Calculated properties

With DFT-r2SCAN, we obtain for the BeHg₃S₄ (100) surface [I-42m, tetragonal] (5.6 Å thick film) a conduction band minimum below the vacuum level of 5.0 eV. With BEEF-vdW, we obtain for a sheet of Ge6SnSe8 a conduction band minimum below the vacuum level of 4.9 eV. Calculations on the Mo₂N₃ (010) surface [Cm, monoclinic] (8.5 Å thick film) with HISS yield a conduction band minimum below the vacuum level of 4.1 eV. With HSE12s, we obtain for the (010) surface of SrTaF7 [P21/m] (3.6 Å film) a conduction band minimum below the vacuum level of 2.2 eV. Calculations on the Pb₃Sn₂SeTe₄ (001) surface [I4/mmm, tetragonal] (15.8 Å thick film) with DFT-PBEsol yield a conduction band minimum below the vacuum level of 3.8 eV. Calculations on the Vac_S⁰ defect (site 5 of 6) in a sheet of Sb₃AsS₆ (calculated in a cell of 40 atoms) with MS-B86bl (remark: doubtful) yield a conduction band minimum below the vacuum level of 4.2 eV. With DFT-r2SCAN, we obtain for the (010) surface of RbAgH2Br4 [I222] (8.1 Å film) a conduction band minimum below the vacuum level of 2.5 eV. With DFT-HSE06, we obtain for the orthorhombic zinc germanium nitride (010) surface [Pna2₁, orthorhombic] (9.6 Å thick film) a conduction band minimum below the vacuum level of 3.9 eV. With DFT-r2SCAN, we obtain for the Rb₂RhF₆ (11-20) surface [P-3m1, trigonal] (8.8 Å thick film) a conduction band minimum below the vacuum level of 6.2 eV. Calculations on the Hg₂Zn₃Se₅ (100) surface [Imm2, orthorhombic] (8.2 Å thick film) with SCAN+rVV10 yield a conduction band minimum below the vacuum level of 4.4 eV. With DFT-r2SCAN, we obtain for the Cs₂AgIrCl₆ (110) surface [Fm-3m, cubic] (14.2 Å thick film) a conduction band minimum below the vacuum level of 5.0 eV. With HISS, we obtain for the MgZnS₂ (001) surface [Pnma, orthorhombic] (20.6 Å thick film) a conduction band minimum below the vacuum level of 2.9 eV. Calculations on a (11-20) film of KRhF6 (about 8 Å thick) with DFT-r2SCAN yield a conduction band minimum below the vacuum level of 7.9 eV. Calculations on the Ba₂MgH₆ (111) surface [Fm-3m, cubic] (9.2 Å thick film) with DFT-HSE06 yield a conduction band minimum below the vacuum level of 0.8 eV. With HISS, we obtain for the TlMnSbI₆ (11-20) surface [P312, trigonal] (7.5 Å thick film) a conduction band minimum below the vacuum level of 3.6 eV. Calculations on the MgZnO₂ (100) surface [P4/nmm, tetragonal] (6.0 Å thick film) with DFT-PBEsol yield a conduction band minimum below the vacuum level of 3.9 eV. With DFT-r2SCAN, we obtain for the Hg₂Zn₃Se₄Te (010) surface [Imm2, orthorhombic] (4.2 Å thick film) a conduction band minimum below the vacuum level of 3.8 eV. Calculations on a free-standing 2D crystal of SrGe₂P₂ [R-3m, rhombohedral] (layer count 1) with r2SCAN+rVV10 yield a conduction band minimum below the vacuum level of 4.0 eV. With DFT-HSE06, we obtain for the K₂HfH₆ (10-10) surface [P-62m, hexagonal] (21.7 Å thick film) (remark: doubtful) a conduction band minimum below the vacuum level of 0.6 eV. Calculations on the (010) surface of SnGe2SeTe2 [Cm] (4.2 Å film) with LAK yield a conduction band minimum below the vacuum level of 3.8 eV. With r2SCAN-L, we obtain for a free-standing 2D crystal of WSTe a conduction band minimum below the vacuum level of 3.7 eV. Calculations on a (010)-oriented surface of sodium nickel oxide (NaNiO₂) [P2₁/c, monoclinic] (13.5 Å thick film) with r2SCAN+rVV10 yield a conduction band minimum below the vacuum level of 3.8 eV. Calculations on the RbK₂Cl₃ (010) surface [Immm, orthorhombic] (12.7 Å thick film) with DFT-r2SCAN yield a conduction band minimum below the vacuum level of 0.8 eV. With PBEsol+U, we obtain for a (100)-oriented surface of copper(II) hexafluorozirconate (CuZrF₆) [C2/m, monoclinic] (8.6 Å thick film) a conduction band minimum below the vacuum level of 7.2 eV. With r2SCAN+rVV10, we obtain for the (11-20) surface of CsYMnBr6 [P312] (10.5 Å film) a conduction band minimum below the vacuum level of 3.1 eV. With HSEsol, we obtain for the Cd₂Hg₂STe₃ (11-20) surface [R3m, rhombohedral] (4.5 Å thick film) a conduction band minimum below the vacuum level of 3.6 eV. With DFT-PBEsol, we obtain for a (010)-oriented surface of cadmium telluride (CdTe) [Pbca, orthorhombic] (9.2 Å thick film) a conduction band minimum below the vacuum level of 3.8 eV. In the lab, CdTe (F-43m) shows an electron affinity of 4.28 eV. With HISS, we obtain for the wolframite-type iron vanadate (001) surface [P2/c, monoclinic] (4.8 Å thick film) (remark: not the ground state) a conduction band minimum below the vacuum level of 5.6 eV. Calculations on the BaSrZn₂Sn₂ (11-20) surface [P-3m1, trigonal] (9.2 Å thick film) with DFT-r2SCAN (remark: doubtful: the cells may differ in a second way, such as a distortion that only some of them made, so their differences needn't come from the stated change) yield a conduction band minimum below the vacuum level of 3.1 eV. Calculations on the In₅NP₃As (11-20) surface [R3m, rhombohedral] (8.1 Å thick film) with DFT-PBEsol yield a conduction band minimum below the vacuum level of 4.4 eV. With DFT-PBEsol, we obtain for the Cs₂ThI₆ (0001) surface [P-3m1, trigonal] (13.7 Å thick film) a conduction band minimum below the vacuum level of 2.7 eV. Calculations on the (100) surface of KBiO2 [C2/c] (12.8 Å film) with mTASK yield a conduction band minimum below the vacuum level of 1.4 eV.